DFT results

compound & space group & system & experimental value & method & remark & electrical resistivity at 300 K [μΩ·cm] \\
\hline
Li & Im-3m & -2.25% biaxial strain in the (111) plane & unstrained Li (Im-3m): resistivity = 8.5 μΩ cm (273 K, ideal part, residual resistivity excluded) & GGA-PBEsol & doubtful: differences from other cells or methods may come from unequal k-meshes, smearings or other settings & 11.7 \\
rock-salt ScAs & Fm-3m & -2.4% (001) biaxial strain & unstrained ScAs (Fm-3m): resistivity = 219 μΩ cm (powder, 300 K, four-lead) & r²SCAN & - & 14.7 \\
rock-salt ZrC & Fm-3m & +2.25% biaxial strain in the (001) plane, other dimensions held & unstrained ZrC (Fm-3m): resistivity = 42 μΩ cm (298 K) & r²SCAN & - & 23.0 \\
lanthanum boride LaB6 & Pm-3m & at 5 gigapascals & LaB6 (Pm-3m) at ambient pressure: resistivity = 15 μΩ cm (300 K) & r²SCAN & - & 6.3 \\
AlB2-type TiB2 & P6/mmm & -1% biaxial strain in the (0001) plane & unstrained TiB2 (P6/mmm): resistivity = 6.7 μΩ cm (single crystal, 298 K, 16.5 and 90 deg orientation to growth axis) & r²SCAN & - & 6.0 \\
Ti2AlC MAX phase & - & +2% (0001) biaxial strain & unstrained Ti2AlC (211 MAX phase, P63/mmc): resistivity = 36 μΩ cm (300 K) & GGA-PBEsol & - & 12.1 \\
WC-type MoP & - & at 4 gigapascals & - & r²SCAN & - & 10.5 \\
Ta & Im-3m & - & resistivity = 12.5 μΩ cm (bcc, 298 K) & GGA-PBEsol & - & 12.4 \\
rock-salt LuS & Fm-3m & +0.75% (001) biaxial strain & - & r²SCAN & - & 31.3 \\
body-centered cubic Mo & - & under +0.75% shear between [110] and [001] & unstrained Mo (bcc, Im-3m): resistivity = 5 μΩ cm (298 K) & GGA-PBEsol & - & 5.3 \\
calcium aluminum silicide CaAl2Si2 & P-3m1 & - & - & GGA-PBEsol & - & 37.8 \\
rock-salt TaC & Fm-3m & at 16 GPa & TaC (fcc, Fm-3m) at ambient pressure: resistivity = 30 μΩ cm (293 K) & GGA-PBEsol & - & 12.0 \\
Sr-Ga compound SrGa4 & I4/mmm & - & - & r²SCAN & - & 19.1 \\
WMoGeSi & P3m1 & - & - & GGA-PBEsol & - & 16.5 \\
rock-salt ZrN & Fm-3m & - & resistivity = 13.6 μΩ cm (cubic (A1)) & GGA-PBEsol & - & 11.3 \\
blue gold (AuIn2) & - & - & resistivity = 6.3 μΩ cm (273 K) & r²SCAN & - & 7.8 \\
hcp Y & - & - & resistivity = 58.5 μΩ cm (293 K) & GGA-PBEsol & - & 51.0 \\
HfZrCN & P4/mmm & - & - & r²SCAN & - & 13.6 \\
B1 TiC & - & +2.4% biaxial strain parallel to (001), zero out-of-plane strain & unstrained TiC (NaCl type, Fm-3m): resistivity = 60 μΩ cm & GGA-PBEsol & - & 15.6 \\
fcc Ir & Fm-3m & -1.5% biaxial strain in the (001) plane & unstrained Ir (Fm-3m): resistivity = 5.1 μΩ cm (295 K, residual resistivity subtracted) & r²SCAN & - & 4.3 \\
yttrium carbide Y2C & R-3m & +4.5% (0001) biaxial strain & unstrained Y2C (R-3m): resistivity = 446 μΩ cm (293 K) & GGA-PBEsol & doubtful & 87.8 \\
Ag & Fm-3m & -3% biaxial strain parallel to (001), zero out-of-plane strain & unstrained Ag (Fm-3m): resistivity = 1.6 μΩ cm (300 K) & r²SCAN & - & 1.4 \\
molybdenum vanadium nitride MoVN2 & P-6m2 & keeping the NbVN2 lattice & - & r²SCAN & - & 20.6 \\
Ta-W-Mo compound TaWMo2 & Cmm2 & - & - & GGA-PBEsol & - & 5.1 \\
delta-HfN & - & - & resistivity = 33 μΩ cm (fcc) & r²SCAN & - & 15.8 \\
B2 RuAl & - & under +1.5% shear between [110] and [001] & unstrained RuAl (Pm-3m): resistivity = 14.3 μΩ cm (polycrystal, 300 K, van der Pauw) & GGA-PBEsol & - & 6.8 \\
Pt-Sn compound PtSn2 & Fm-3m & keeping the PtAl2 lattice & - & r²SCAN & - & 12.5 \\
fluorite-type LaH2 & Fm-3m & - & resistivity = 30 μΩ cm (295 K) & r²SCAN & - & 21.7 \\
Hf2CN & R3m & - & - & GGA-PBEsol & - & 15.6 \\
titanium molybdenum nitride TiMoN & P3m1 & - & - & GGA-PBEsol & - & 15.9 \\
Pt-Co-Ni-Al compound PtCoNiAl3 & P4mm & - & - & GGA-PBEsol & - & 11.2 \\
TiAgGa2 & I-4m2 & - & - & GGA-PBEsol & - & 32.2 \\